FrCaAlF6 (space group Imma) by DFT (r2SCAN) → volume 16.5 Å³/atom
RbCrP₂Se₃S₄ (space group C2) by r²SCAN+rVV10 → volume 25.7 Å³/atom
K2W3O9(TeO3) (space group P21/c) by DFT (r2SCAN) → volume 15.1 Å³/atom; vs experiment: volume = 15.08 Å³/atom (diffraction)
Li₂AuPS₄ (space group I-4) by DFT (r2SCAN) → volume 20.1 Å³/atom
KPuSnF₆ (potassium plutonium tin fluoride) (space group P3) by r²SCAN+U → volume 15.4 Å³/atom
Fr₂RbYBr₆ (francium rubidium yttrium bromide) (space group Fm-3m) by r²SCAN+rVV10 → volume 42.0 Å³/atom
Ir₂CuSi (iridium copper silicide) (space group Fm-3m) by DFT (r2SCAN) → volume 12.7 Å³/atom
La₃Sc₂ intermetallic (space group R-3m) by DFT (r2SCAN) → volume 31.9 Å³/atom